DFT results

Calculations on EuRu4P12 (Im-3) with LDA yield a lowest optical phonon at the zone centre (negative if imaginary) of 88.32 cm⁻¹. With GGA-PBE, we obtain for alpha-PbO2-type germanium(IV) oxide (Pbcn) a lowest optical phonon at the zone centre (negative if imaginary) of 176.9 cm⁻¹, a mean electronic relative permittivity of 4.720 and a long-wavelength refractive index (mean over directions) of 2.173. In experiments on GeO2 (P42/mnm), the electronic permittivity is 4.4 (along c). In experiments on GeO2 (amorphous), the refractive index is 1.607 (at 589 nm). With GGA-PBE, we obtain for a two-dimensional crystal of Sb2SeTe2 a lowest optical phonon at the zone centre (negative if imaginary) of 46.11 cm⁻¹. With GGA-PBEsol, we obtain for hexagonal lanthanum sesquioxide (P-3m1) (+6.75% shear strain between [1-100] and [11-20]) a lowest optical phonon at the zone centre (negative if imaginary) of 103.0 cm⁻¹.